DFT results

[rigid-ion Morse (force field)] ordered Sn₀.₅Si₀.₅O₂ (space group Cmmm, orthorhombic), -1.5% biaxial strain in the (100) plane: average volume per atom = 9.9 Å³/atom
[r2SCAN+D3(BJ)] TiSSe (space group P6₃mc, hexagonal): average volume per atom = 20.7 Å³/atom
[MACE-MPA-0 (machine-learned potential)] Cd₂Rh (space group P4/mmm, tetragonal): average volume per atom = 21.9 Å³/atom
[MACE-MPA-0 (machine-learned potential)] SnGe₂ (space group P6/mmm, hexagonal): average volume per atom = 22.2 Å³/atom
[PET-OMat-S (machine-learned potential)] Al₄Fe₂Be₅ (space group C2/m, monoclinic), -1.2% biaxial strain in the (001) plane: average volume per atom = 11.1 Å³/atom
[PBE+D3(BJ)] ReO3-type aluminum trifluoride: average volume per atom = 11.8 Å³/atom; vs experiment: AlF3 (R-3c): volume = 10.92 Å³/atom (diffraction)
[DFT-PBEsol] SnIn₂ZnO₆ (space group P-6m2, hexagonal): average volume per atom = 12.7 Å³/atom
[DFT (r2SCAN)] rhombohedral iron trifluoride (space group R-3c, rhombohedral) (remark: not the ground state): average volume per atom = 12.2 Å³/atom; vs experiment: volume = 12.98 Å³/atom (diffraction)
[PBE+D3] AgO₄I (space group I-42m, tetragonal), +1.6% biaxial strain in the (001) plane: average volume per atom = 17.0 Å³/atom; vs experiment: unstrained AgO4I (I41/a): volume = 14.51 Å³/atom (diffraction)
[WC] WC-type molybdenum phosphide, -2.4% biaxial strain in the (0001) plane: average volume per atom = 13.8 Å³/atom; vs experiment: unstrained MoP (P-6m2): volume = 14.35 Å³/atom (diffraction)
[PET-MAD-S 1.6 (machine-learned potential)] AlGaInN₃ (space group Cm, monoclinic), -1.2% uniaxial strain along [100]: average volume per atom = 12.2 Å³/atom
[DFT (LDA)] B1 magnesium sulphide: average volume per atom = 17.2 Å³/atom; vs experiment: volume = 17.61 Å³/atom (diffraction)
[DFT-PBEsol] YMg3Si2 (space group P6/mmm), at 1 GPa: average volume per atom = 19.9 Å³/atom
[DFT-PBE] NbTiSi₂ (space group Pmmm, orthorhombic): average volume per atom = 15.4 Å³/atom
[GFN1-xTB (tight binding)] ordered Ge₀.₂₅Si₀.₇₅ (space group P3m1, trigonal): average volume per atom = 22.6 Å³/atom
[PET-OMat-S (machine-learned potential)] ordered PtGe₀.₂₅Si₀.₇₅ (space group P2₁, monoclinic): average volume per atom = 15.7 Å³/atom
[SevenNet-0+D3(BJ) (machine-learned potential)] Cd2Zn5STe6 (space group R3m): average volume per atom = 28.6 Å³/atom
[r2SCAN+rVV10] cubic molybdenum hexafluoride: average volume per atom = 17.5 Å³/atom; vs experiment: MoF6 (Pnma): volume = 14.21 Å³/atom (diffraction)
[DFT-PBE] InSc₂N₃ (space group C2/m, monoclinic): average volume per atom = 12.1 Å³/atom
[GFN1-xTB (tight binding)] zinc-blende gallium(III) nitride (space group F-43m, cubic): average volume per atom = 12.9 Å³/atom; vs experiment: GaN (P63mc): volume = 11.52 Å³/atom (diffraction)
[DFT-PBE] CuAu-I Ga₀.₅Al₀.₅As: average volume per atom = 23.8 Å³/atom
[SevenNet-0 (machine-learned potential)] HgPbCs₂Br₆ (space group P4/mmm, tetragonal), at 6 GPa: average volume per atom = 33.3 Å³/atom
[DFT-PBE] ZnHg₂SeTe₂ (space group Imm2, orthorhombic): average volume per atom = 32.2 Å³/atom
[DFT-PBE] Al₃CuLi₂O₆ (space group C2/m, monoclinic): average volume per atom = 9.3 Å³/atom
[PET-OMat-S (machine-learned potential)] NbZrHf₂O₈ (space group Pmm2, orthorhombic), -0.8% biaxial strain in the (001) plane: average volume per atom = 11.1 Å³/atom
[PET-MAD-S 1.6 (machine-learned potential)] Be3ZnO4 (space group I-42m): average volume per atom = 7.9 Å³/atom
[PET-OMAD-S (machine-learned potential)] Ga2Al3NP4 (space group Cm), -1% biaxial strain in the (100) plane: average volume per atom = 17.7 Å³/atom
[DFT (LDA)] Zn₂CdTe₃ (space group P3m1, trigonal), +1% uniaxial strain along [1-100]: average volume per atom = 29.6 Å³/atom
[DFT (LDA)] stannite Cu2CdSnSe4 (space group I-42m), +1% biaxial strain in the (001) plane: average volume per atom = 23.6 Å³/atom; vs experiment: unstrained Cu2CdSnSe4 (I-42m): volume = 24.26 Å³/atom (diffraction)
[GFN1-xTB (tight binding)] ordered Ge₀.₈₇₅Si₀.₁₂₅ (space group C2/m, monoclinic): average volume per atom = 24.0 Å³/atom
[DFT-PBE] Al2AsP (space group P-4m2): average volume per atom = 22.2 Å³/atom
[DFT (r2SCAN)] VInAg₂O₅ (space group P4mm, tetragonal): average volume per atom = 13.3 Å³/atom